Computed values

PET-OMat-S (machine-learned potential) predicts that Sn2PbGe8Si3 (Cm, #8) has a bulk modulus of 52 GPa.
DFT (r2SCAN) predicts that a neutral vacancy on the Si sublattice (VSi) (site 3 of 3) in Ni8GeSi3 (Pm, #6) (24-atom supercell, elemental reference states) (remark: doubtful: it includes the strain energy of another functional's geometry) has a formation energy of 2.17 eV.
DFT (PBEsol) gives the (11-20) surface plane of A7 Sb (8.7 Å thick film) a density of states within about 0.2 eV of the Fermi level of 0.240 states/eV per atom.
HSE06@PBE gives the (11-20) surface plane of InAlPSb (R3m, #160) (6.4 Å thick film) a theoretical smallest direct gap of 1.098 eV.
DFT (PBEsol) predicts that a (001)-cut slab of CdO (roughly 12 Å in thickness, outermost Cd sites occupied by Mg) has an electron affinity of 4.40 eV.
DFT (r2SCAN) gives a neutral vacancy on the N sublattice (VN) in zinc-blende AlN (54-atom simulation cell) a net spin moment of the cell of 1 μB and a largest spin moment on one atom of 0.017 μB.
PBE+D3(BJ) predicts that ZrCl4 (P2/c, #13) has a theoretical band gap of 3.59 eV.
Measurements on Zr2Ga (I4/mcm) find a volume of 20.39 Å³/atom (diffraction). MACE-MPA-0 (machine-learned potential) gives Zr2Ga (I4/mcm, #140) a volume of 20.3 Å³/atom.
DFT (PBE) gives the (110) surface plane of cubic Na3Bi (8.1 Å thick film) (remark: doubtful: it includes the strain energy of another functional's geometry) a surface energy of 0.41 J/m2.
HSEsol predicts that a sheet of MoNbS4 has a theoretical band gap of 0.00 eV.
rev-vdW-DF2 gives PbC2O4 (P-1) a lattice constant a of 5.536 Å, a lattice constant b of 5.670 Å, a lattice constant c of 6.841 Å, a density of 5.319 g/cm³, a mean distance to the nearest neighbour of 1.440 Å and a mean spacing of the layers of 4.174 Å.
DFT (PBEsol) predicts that a neutral Li vacancy (site 2 of 2) in Li2TaNbO6 (R3) (40-atom cell, from the pure elements) (remark: doubtful: it includes the strain energy of another functional's geometry) has a formation energy of 5.17 eV.